First-principles data

formula  space group  theory  result  measured
CdBeS2  Pna21  r2SCAN shifted to the HSE06 gap  n∞ 2.29; electronic contribution to the dielectric constant 5.24; index of refraction at 589 nm 2.38; birefringence Δn at long wavelengths 0.049; birefringence value (Δn) at λ = 589 nm 0.060; Abbe number 20  -
Ga2Se3  I4_1md, tetragonal  r2SCAN+rVV10 shifted to the HSE06 gap  n∞ 2.42; electronic contribution to the dielectric constant 5.85; index of refraction at 589 nm 2.57; birefringence Δn at long wavelengths 0.004; birefringence value (Δn) at λ = 589 nm 0.024; Abbe number 12  Ga2Se3 (F-43m): refractive index 2.7 (Wemple-DiDomenico fit to the index from reflectance below the gap); Ga2Se3 (phase not stated): electronic permittivity 8.9
TbSeI  Pmmn, orthorhombic  r2SCAN+rVV10 shifted to the HSE06 gap  n∞ 2.29; electronic contribution to the dielectric constant 5.25; index of refraction at 589 nm 2.44; birefringence Δn at long wavelengths 0.105; birefringence value (Δn) at λ = 589 nm 0.155; Abbe number 11  -
AgBSe2  P-1, triclinic  r2SCAN+rVV10 shifted to the HSE06 gap  n∞ 2.51; electronic contribution to the dielectric constant 6.28; index of refraction at 589 nm 2.78; birefringence Δn at long wavelengths 0.471; birefringence value (Δn) at λ = 589 nm 0.700; E_onset (direct absorption, α = 1/μm) 2.32 eV  -
RbPCl6  C2/c, monoclinic  r2SCAN+rVV10 shifted to the HSE06 gap  n∞ 1.83; electronic contribution to the dielectric constant 3.36; index of refraction at 589 nm 1.88; birefringence Δn at long wavelengths 0.015; birefringence value (Δn) at λ = 589 nm 0.020; Abbe number 26  -
YBiSn2O7  Imma, orthorhombic  r2SCAN shifted to the HSE06 gap  n∞ 2.11; electronic contribution to the dielectric constant 4.46; index of refraction at 589 nm 2.17; birefringence Δn at long wavelengths 0.019; birefringence value (Δn) at λ = 589 nm 0.024; Abbe number 28  -
Ba2LaRuO6  C2/m, monoclinic  r2SCAN shifted to the HSE06 gap  n∞ 2.23; electronic contribution to the dielectric constant 4.99; index of refraction at 589 nm 2.35; birefringence Δn at long wavelengths 0.026; birefringence value (Δn) at λ = 589 nm 0.047; E_onset (direct absorption, α = 1/μm) 3.01 eV  -
Li2YNpCl8  P2/m  r2SCAN+rVV10 shifted to the HSE06 gap  n∞ 1.77; electronic contribution to the dielectric constant 3.13; index of refraction at 589 nm 1.81; birefringence Δn at long wavelengths 0.073; birefringence value (Δn) at λ = 589 nm 0.094; Abbe number 28  -